a (1 1 0)-oriented Ti5Se4 surface (I4/m, No. 87) (film 20.3 angstroms in thickness) was studied in r2SCAN, where its surface energy equals 0.57 J/m2.
YV6Sn6 (P6/mmm, No. 191) was studied in optB86b-vdW, where its near-Fermi-level density of states (DOS, window half-width ≈ 0.4 eV) equals 0.664 states/eV per atom.
Within r²SCAN+D3(BJ), Ga8TeSe6S (P3m1, No. 156) is found to have a unit-cell parameter a of 3.776 angstrom and a lattice constant c of 32.26 angstrom.
Within rVV10, a substitutional iodine impurity at the selenium site (I_{Se}) (site 2 of 5) in Ti2Sn3Se10 (P-1, No. 2) (substituted fraction x = 1/20) is found to have a ΔE_sub of -0.71 eV.
Within PBEsol, NiAs-type ScTe (P63/mmc, No. 194) is found to have a theoretical energy band gap of 0.00 eV.
La2Pt2SbP (P3m1, No. 156) was studied in PBEsol, where its compression modulus equals 107 GPa.
Within HSE06, a substitutional indium impurity at the tungsten site (In_{W}) (6-fold site) in a sheet of WSTe (substituted fraction x = 1/12) is found to have a total magnetization of the cell of 1 Bohr magnetons and a highest spin magnetic moment among all atomic sites of 0.328 Bohr magnetons.
Within HSE06, CsSrF3 (R-3c, No. 167) is found to have a theoretical maximum bandgap in the neighbourhood of the Fermi energy of 8.399 eV and a theoretical energy gap between occupied and unoccupied states of 8.399 eV.
Fe6Ni8AlGa (Cmmm, No. 65) was studied in PBEsol, where its formation energy from the elements equals -0.16 eV atom⁻¹.
Within r2SCAN, a neutral oxygen interstitial (O_{i}) in Mg2Rh4SnGe (P4/mmm, No. 123) (32-atom supercell, referenced to the pure elements) is found to have a defect formation enthalpy ΔHf of -0.33 eV.
Within MS-B86bl, Ge substituting for Sb in GaAl3N2Sb2 (Cmm2) (1 in 8) (remark: doubtful: it includes the strain energy of another functional's geometry) is found to have a ΔE_sub of 0.30 eV.
a (1 1 0)-oriented Mn4FePtNi4 surface (P4mm, No. 99) (film 8.2 angstroms in thickness) was studied in HSE06, where its near-Fermi-level density of states (DOS, window half-width ≈ 0.2 eV) equals 0.267 states/eV per atom, its spin polarization P close to the Fermi level equals 20.71 % and its highest spin magnetic moment among all atomic sites equals 4.138 Bohr magnetons.
Within BEEF-vdW, a (1 1 1)-oriented Mg6Si2N surface (Fm-3m, No. 225) (film 14.6 angstroms in thickness) is found to have a surface energy of 0.81 J/m2.
Within PET-MAD-S 1.6 (machine-learned potential), YLu7C3N (Cm, No. 8) is found to have a formation energy from the elements of -0.68 eV atom⁻¹.
a (1 0 0)-oriented K2TiF5 surface (Immm, No. 71) (film 8.0 angstroms in thickness) was studied in PBEsol, where its surface energy equals 0.44 J/m2.
anti-K2NiF4-type K4OBr2 was studied in r2SCAN, where its cell volume per atom equals 31.2 A^3/atom. Experiment gives K4OBr2 (I4/mmm) a volume of 31.25 Å³/atom (diffraction).